First-principles data

HSE run on tetragonal ZrMnGa5 in P4/mmm, V_Ga[0] (12-fold site), 28-atom cell, μ_i = μ_i(pure element) (remark: doubtful: it includes the strain energy of another functional's geometry) finished: E_form = 0.47 eV
HSE run on monoclinic BaCoSO in P2_1/m, Cl_S, 1 out of 8 finished: theoretical max. energy gap near E_F = 1.985 eV, theoretical electronic gap between occupied and empty levels = 1.985 eV, net magnetic moment of the simulation cell (spin only) = 1 Bohr magnetons, largest single-site spin moment (m_max) = 2.472 Bohr magnetons [observed: undoped BaCoSO (Cmcm): band gap 1.3 eV (single crystal, 295 K, optical conductivity from reflectance)]
HSE12s run on (110) tetragonal RhBi4 surface in P4/nbm, 13.3 Å slab (remark: doubtful: it includes the strain energy of another functional's geometry) finished: surface formation energy = 0.45 J m-2
r²SCAN run on triclinic Hg3Zn4Te7 in P1, Ga_Zn (site 2 of 4), 1 out of 8 finished: theoretical max. energy gap near E_F = 0.364 eV, theoretical electronic gap between occupied and empty levels = 0.000 eV
GGA-PBEsol run on TiSnPt2Se8, Fe_Pt (site 1 of 2) in a sheet, 1 out of 6 finished: vacuum work function = 5.40 eV
SevenNet-0 (machine-learned potential) run on MgZnSn2As4 in I-4, In substituting for Sn (site 1 of 2), 1 in 10 finished: ΔE_sub = -0.05 eV
r²SCAN run on GeSi7C7Sn in R3m finished: D(E) averaged from about 0.4 eV below to about 0.4 eV above E_F = 0.086 states/eV per atom
HISS run on monoclinic Ta5W2VC8 in Cm finished: D(E) averaged from about 0.4 eV below to about 0.4 eV above E_F = 0.243 states/eV per atom
rVV10 run on BiSBr in P21/m finished: cell volume per atom = 30.7 A^3/atom [observed: BiSBr (Pnma): volume 26.00 Å³/atom (diffraction)]
r²SCAN run on YCrO3 in Pnma, (001) surface, 5.2 Å film (remark: not the ground state) finished: surface formation energy = 1.74 J m-2
HSE run on TiAl2 in I41/amd, Ag substituting for Al (next to 8 Al and 4 Ti), 1 in 16 finished: ΔE_sub = 0.63 eV
HSE run on InAl4P2As3 in Imm2 finished: cell volume per atom = 22.9 A^3/atom
SevenNet-l3i5 (machine-learned potential) run on orthorhombic Rb2TiF5 in Immm finished: cell volume per atom = 19.4 A^3/atom
r2SCAN+SOC run on hexagonal Hf5Si3 in P6_3/mcm, W_Si, 1 out of 12 finished: D(E) averaged from about 0.4 eV below to about 0.4 eV above E_F = 0.543 states/eV per atom
GGA-PBEsol run on CoTi2S4 in C2/m, (100) surface, 16.4 Å film finished: D(E) averaged from about 0.2 eV below to about 0.2 eV above E_F = 0.714 states/eV per atom, spin polarization near E_F = 19.93 %, largest single-site spin moment (m_max) = 0.367 Bohr magnetons
GGA-PBEsol run on YScCu in I4mm finished: second-order elastic constant C13 = 47.73 GPa, second-order elastic constant C33 = 95.26 GPa, second-order elastic constant C44 = 35.94 GPa, polycrystalline Poisson's ratio ν (Hill average) = 0.298, longitudinal sound velocity v_l (polycrystalline) = 4.547 km s⁻¹, transverse acoustic velocity v_T in polycrystalline form = 2.438 km s⁻¹
r2SCAN+D3(BJ) run on CdCl2-type MgCl2, two-dimensional crystal, number of layers: 1 finished: conduction band minimum below the vacuum level = 1.53 eV
PET-OMat-S (machine-learned potential) run on HgZnSeTe in Pmn21, (100) surface, 8.5 Å film finished: surface formation energy = 0.12 J m-2
PBEsol+DMFT run on tetragonal SrMnP in P4/nmm, O_i[0], periodic cell with 24 atoms finished: maximum long-time d-shell magnetic moment in the paramagnetic phase = 1.869 Bohr magnetons, largest equal-time local magnetic moment of any d shell = 2.554 Bohr magnetons
GGA-PBEsol run on tetragonal Rb2AgCuBr4Cl2 in I4/mmm, S_Cl, 1 out of 8 (remark: doubtful: the moment doesn't fit the electron count, so bands are partly filled on this k-mesh) finished: net magnetic moment of the simulation cell (spin only) = 1.252 Bohr magnetons, largest single-site spin moment (m_max) = 0.588 Bohr magnetons
r2SCAN+D3(BJ) run on monoclinic Ti5V3C2N2 in Cm, O_C (next to 3 Ti and 3 V), 1 out of 4 finished: ΔE_sub = -2.81 eV
HSE run on (110) tetragonal Sc2TiAs3 surface in I4/mmm, 5.3 Å slab (remark: doubtful: it includes the strain energy of another functional's geometry) finished: surface formation energy = 0.64 J m-2
vdW-DF3-opt2 run on tetragonal TiNi2ZnAl4 in I4/mmm finished: D(E) averaged from about 0.4 eV below to about 0.4 eV above E_F = 0.427 states/eV per atom
HSE run on orthorhombic Ca5Si2Bi in Fmmm, Bi_Ca[0] (9-fold site), 32-atom cell, μ_i = μ_i(pure element) (remark: doubtful: it includes the strain energy of another functional's geometry) finished: E_form = 1.08 eV
r²SCAN run on TiCr3C2Si2 in P3m1 (remark: doubtful) finished: D(E) averaged from about 0.4 eV below to about 0.4 eV above E_F = 0.568 states/eV per atom, spin polarization near E_F = -9.56 %, largest single-site spin moment (m_max) = 1.805 Bohr magnetons
HSE run on monoclinic FrAg2CuSe2 in C2/m, Mg_Ag, 1 out of 8 finished: theoretical max. energy gap near E_F = 1.952 eV, net magnetic moment of the simulation cell (spin only) = 1 Bohr magnetons, largest single-site spin moment (m_max) = 0.066 Bohr magnetons
optB86b-vdW+U+SOC run on GdSbO4 in P2/c finished: largest single-site spin moment (m_max) = 6.800 Bohr magnetons, magnitude of the largest atomic orbital magnetic moment = 0.008 Bohr magnetons
MGGAC run on MgHfZrPd in P4mm, (110) surface, 9.2 Å film finished: D(E) averaged from about 0.2 eV below to about 0.2 eV above E_F = 0.722 states/eV per atom
HSE run on trigonal K3Ta2FeO9 in P-3m1 finished: theoretical max. energy gap near E_F = 1.345 eV, theoretical electronic gap between occupied and empty levels = 1.345 eV, largest single-site spin moment (m_max) = 2.765 Bohr magnetons
r2SCAN+SOC run on monoclinic Ti2Mo6CN3 in C2, V_Mo[0] (next to 3 N), periodic cell with 36 atoms finished: D(E) averaged from about 0.4 eV below to about 0.4 eV above E_F = 0.491 states/eV per atom
LDA run on MgNi2Sb in Fm-3m finished: D(E) averaged from about 0.4 eV below to about 0.4 eV above E_F = 0.457 states/eV per atom
HSE run on K3WS4 in I-43m, (001) surface, 15.2 Å film finished: theoretical band gap = 0.00 eV